Simulation summary

PBEsol predicts that GeMgO3 (space group C2/m, no. 12) (+3% biaxial strain in the (001) plane) has a lattice parameter along the a axis of 11.38 angstrom, a length of lattice vector b of 3.037 angstrom, a lattice constant c of 6.307 angstrom, a mass density of 4.600 g/cm^3, an average nearest-neighbor distance ⟨dNN⟩ of 1.865 angstrom and a min. Ge–1NN distance of 1.749 angstrom. In experiments on unstrained GeMgO3 (ilmenite, R-3), the density is 4.97 g/cm³.
r2SCAN predicts that ordered PtGe0.25Si0.75 (space group Pm, no. 6) has a lattice parameter along the a axis of 5.669 angstrom, a length of lattice vector b of 3.624 angstrom, a lattice constant c of 6.014 angstrom, a mass density of 12.60 g/cm^3, an average nearest-neighbor distance ⟨dNN⟩ of 2.427 angstrom and an interaxial angle β in the conventional cell of 90.16 °.
PBE predicts that wurtzite GaN (+2.4% biaxial strain in the (0001) plane) has a lattice parameter along the a axis of 3.296 angstrom, a lattice constant c of 5.190 angstrom, a mass density of 5.694 g/cm^3, an average nearest-neighbor distance ⟨dNN⟩ of 1.981 angstrom, a min. Ga–1NN distance of 1.981 angstrom and a maximum distance from Ga to its first-shell neighbors of 2.000 angstrom. In experiments on unstrained GaN (P63mc), the density is 6.1 g/cm³ (298 K). In experiments on unstrained GaN (wurtzite, P63mc), a = 3.19, c = 5.189 Å (298 K).
PBEsol predicts that AgAl2CuNi2 (space group Amm2, no. 38) (+2.4% biaxial strain in the (001) plane) has a lattice parameter along the a axis of 4.121 angstrom, a length of lattice vector b of 5.327 angstrom, a lattice constant c of 8.445 angstrom, a mass density of 6.140 g/cm^3, an average nearest-neighbor distance ⟨dNN⟩ of 2.454 angstrom and a min. Al–1NN distance of 2.435 angstrom.
LDA predicts that ordered BaZr0.5Ti0.5O3 (space group Fm-3m, no. 225) has a lattice parameter along the a axis of 8.090 angstrom, a mass density of 6.394 g/cm^3, an average nearest-neighbor distance ⟨dNN⟩ of 2.154 angstrom, a min. O–1NN distance of 1.963 angstrom and a maximum distance from O to its first-shell neighbors of 2.082 angstrom.
r2SCAN predicts that Mg2CdZn2O5 (space group R3m) (+1.5% uniaxial strain along [0001]) has a lattice parameter along the a axis of 3.263 angstrom, a lattice constant c of 41.42 angstrom, a mass density of 4.849 g/cm^3, an average nearest-neighbor distance ⟨dNN⟩ of 1.990 angstrom, a min. O–1NN distance of 1.952 angstrom and a maximum distance from O to its first-shell neighbors of 2.221 angstrom.
r2SCAN gives α-Ga4GeO8 (space group C2/m) a lattice parameter along the a axis of 12.25 angstrom, a length of lattice vector b of 3.012 angstrom, a lattice constant c of 9.420 angstrom, a mass density of 5.603 g/cm^3, an average nearest-neighbor distance ⟨dNN⟩ of 1.855 angstrom and an interaxial angle β in the conventional cell of 125.1 °. As measured, Ga4GeO8 (C2/m) has a = 12.169, b = 3.005, c = 9.414 Å (diffraction, on the paper's own axes).
LDA predicts that C (space group Fd-3m) (at 1.5 GPa) has a lattice parameter along the a axis of 3.529 angstrom, a mass density of 3.631 g/cm^3, an average nearest-neighbor distance ⟨dNN⟩ of 1.528 angstrom and an average nearest-neighbor distance at the 4-coordinate C site of 1.528 angstrom. As measured, C (diamond, Fd-3m) at ambient pressure has a = 3.57 Å and a density of 3.52 g/cm³ (CVD).
PBE predicts that Ru2CoNiSi8 (space group P2/m) (at 3 GPa) has a lattice parameter along the a axis of 6.559 angstrom, a length of lattice vector b of 3.805 angstrom, a lattice constant c of 7.007 angstrom, a mass density of 5.438 g/cm^3, an average nearest-neighbor distance ⟨dNN⟩ of 2.323 angstrom and a min. Si–1NN distance of 2.275 angstrom.
PBE predicts that beta-brass (CuZn) has a lattice parameter along the a axis of 2.967 angstrom, a mass density of 8.199 g/cm^3 and an average nearest-neighbor distance ⟨dNN⟩ of 2.569 angstrom. Measurements on it find a = 2.959 Å (quoted from ICSD) and a density of 8.32 g/cm³ (zhanghengite, calculated from X-ray cell).
rev-vdW-DF2 predicts that O3Pb2SSr2 (space group Fmm2, no. 42) (-1.6% biaxial strain in the (001) plane) has a lattice parameter along the a axis of 7.565 angstrom, a length of lattice vector b of 10.33 angstrom, a lattice constant c of 8.626 angstrom, a mass density of 6.596 g/cm^3, an average nearest-neighbor distance ⟨dNN⟩ of 2.437 angstrom and a min. S–1NN distance of 2.833 angstrom.
PBE gives Nb3O8V (space group P2/m, no. 10) (-4.5% biaxial strain in the (001) plane) a lattice parameter along the a axis of 4.613 angstrom, a length of lattice vector b of 2.851 angstrom, a lattice constant c of 10.15 angstrom, a mass density of 5.696 g/cm^3, an average nearest-neighbor distance ⟨dNN⟩ of 1.981 angstrom and a min. V–1NN distance of 1.974 angstrom.
PBEsol predicts that N2SnTi (space group R-3m, no. 166) (at 10 GPa) has a lattice parameter along the a axis of 3.032 angstrom, a lattice constant c of 17.20 angstrom, a mass density of 7.078 g/cm^3, an average nearest-neighbor distance ⟨dNN⟩ of 2.174 angstrom, a min. Sn–1NN distance of 2.481 angstrom and a maximum distance from Sn to its first-shell neighbors of 2.481 angstrom.
PBEsol gives ordered W0.75Mo0.25O3 (space group Amm2, no. 38) (-1% uniaxial strain along [100]) a lattice parameter along the a axis of 5.268 angstrom, a length of lattice vector b of 10.69 angstrom, a lattice constant c of 7.893 angstrom, a mass density of 6.269 g/cm^3, an average nearest-neighbor distance ⟨dNN⟩ of 1.824 angstrom and a min. O–1NN distance of 1.731 angstrom.
rVV10 predicts that ordered W0.75Mo0.25Se2 (space group Imm2, no. 44) (+3% uniaxial strain along [001]) has a lattice parameter along the a axis of 3.334 angstrom, a length of lattice vector b of 26.17 angstrom, a lattice constant c of 5.983 angstrom, a mass density of 8.138 g/cm^3, an average nearest-neighbor distance ⟨dNN⟩ of 2.573 angstrom and a min. W–1NN distance of 2.573 angstrom.
PBE predicts that α-quartz SiO2 (space group P3221) has a lattice parameter along the a axis of 5.023 angstrom, a lattice constant c of 5.511 angstrom, a mass density of 2.486 g/cm^3 and an average nearest-neighbor distance ⟨dNN⟩ of 1.625 angstrom. As measured, it has a = 4.913, c = 5.405 Å (α-quartz) and a density of 2.65 g/cm³ (β-quartz (low-temperature form, trigonal), 293 K).